DFT results

HISS gives orthorhombic Ge2 N2 O1 [No. 36] a computed largest energy gap near the Fermi level of 5.660 eV and a computed energy gap between occupied and unoccupied states of 5.660 eV.

r²SCAN+D3(BJ) gives tetragonal Ag1 Cd2 Ga1 Te4 [No. 121] a computed largest energy gap near the Fermi level of 0.995 eV and a computed energy gap between occupied and unoccupied states of 0.995 eV.

HSE06 gives nitrogen substituting for oxygen (N_O) (site 2 of 2) in triclinic LiC2HO2 [No. 2] (substituted fraction x = 1/16) (remark: doubtful: the cell isn't fully relaxed) a computed largest energy gap near the Fermi level of 3.802 eV, a computed energy gap between occupied and unoccupied states of 3.802 eV, a total spin magnetic moment of the cell of 1 μ_B and a maximum site-projected spin moment of 0.467 μ_B.

SCAN+rVV10 gives triclinic Mo3 S3 Se2 Te1 [No. 1] a computed largest energy gap near the Fermi level of 0.928 eV and a computed energy gap between occupied and unoccupied states of 0.928 eV.

r²SCAN+rVV10 predicts that Ge4S2SeTe [Cc] has a computed largest energy gap near the Fermi level of 0.956 eV and a computed energy gap between occupied and unoccupied states of 0.956 eV.

PBEsol0+SOC predicts that a neutral oxygen-site vacancy (V_O) (4-fold site) in monoclinic Bi2 F1 In1 O4 [No. 12] (24 atoms per supercell) has a computed largest energy gap near the Fermi level of 2.470 eV and a computed energy gap between occupied and unoccupied states of 2.470 eV.

HSE06 gives tetragonal Mg1 N8 Sc6 Sn1 [No. 111] a computed largest energy gap near the Fermi level of 3.029 eV and a computed energy gap between occupied and unoccupied states of 3.029 eV.

Measurements on undoped Ba2 O6 Sc1 Ta1 (Fm-3m) find a band gap of 4.66 eV (powder, diffuse reflectance). HSE06 predicts that a neutral scandium-on-tantalum antisite (Sc_Ta) in tetragonal Ba2 O6 Sc1 Ta1 [No. 123] (40 atoms per supercell) has a computed largest energy gap near the Fermi level of 3.989 eV, a computed energy gap between occupied and unoccupied states of 0.406 eV, a total spin magnetic moment of the cell of 2 μ_B and a maximum site-projected spin moment of 0.236 μ_B.